When N on the O site (N_O) in K2Tl10U3O15 (Cm, No. 8) is calculated with r²SCAN, against HSE06's band edges, the depth of the donor charge transition level from the CBM is 2.08 eV, the depth of the impurity acceptor level above the top of the valence band is 0.85 eV and the depth of the defect's deepest level from the nearer band edge is 0.85 eV.

We ran r²SCAN+rVV10 on the (11-20) surface plane of La3Pd4 (R-3, No. 148) (alternative termination) and found that its surface energy is 1.24 J/m2.

We ran r2SCAN on Ba5Pd4As4 (Immm, No. 71) and found that its mass per unit volume is 6.47 g cm⁻³, its E_coh per atom is 3.99 eV per atom and its electronic DOS g(E_F) is 0.242 per eV per atom.

When ⅓ CH3 + ⅓ CN + ⅓ H on the C face of 3C-SiC(111) at +0.8% strain is calculated with PBEsol, the E_graft is 0.381 eV per site.

When Cu on framework Ga in siliceous CHA zeolite with 2 Ge is calculated with r²SCAN-D4, the binding energy E_b of adsorbed CO is 148 kJ/mol, the binding energy E_b of adsorbed N2 is 67.9 kJ/mol, the binding energy E_b of adsorbed CO2 is 40.0 kJ/mol and the maximum free sphere diameter D_f is 3.0 angstrom.

When ordered Zr0.5Ti0.5N (R-3m, No. 166) (compare: mixture) is calculated with LDA, the LDA equilibrium volume is 10.34 Å^3/atom and the E_form calculated within the LDA is -2.091 eV per atom.

We ran r2SCAN on Mg3BN3 (P63/mmc, No. 194) and found that its volume per atom is 12.4 Å^3/atom. As measured, it has a volume of 12.46 Å³/atom (diffraction).

When ZrIrSb (F-43m) is calculated with r²SCAN with spin-orbit coupling, the split-off energy Δ_0 at the VBM in r²SCAN is 0.642 eV, the spin splitting at the top of the valence band with the r2SCAN meta-GGA is 1 meV, the CB-edge spin splitting Δ_c from r2SCAN is 0.000 meV, the CBM Rashba splitting parameter calculated with r²SCAN is 0.03 eV Å and the valence-band-edge valley splitting calculated with r²SCAN is 0.000 meV.

When an O interstitial (O_i) in KNaLaNbO5 (P4/nmm, No. 129) is calculated with r2SCAN, the binding energy of a single interstitial O atom is -0.53 eV, the ΔV on adding one O atom is 10.0 Å^3 and the Δμ_tot of the cell upon incorporation of a single O atom is 0.00 μB.

We ran PBE on La3Ac (Pm-3m, No. 221) and found that its net magnetic moment μ is 0.00 μB per atom.

We ran PBE on CaRh2As2 (I4/mmm, No. 139) and found that its formation enthalpy is -0.75 eV per atom.

We ran r²SCAN+rVV10 on MgAl2Se4 (R-3m, No. 166) and found that its formation enthalpy is -1.13 eV per atom.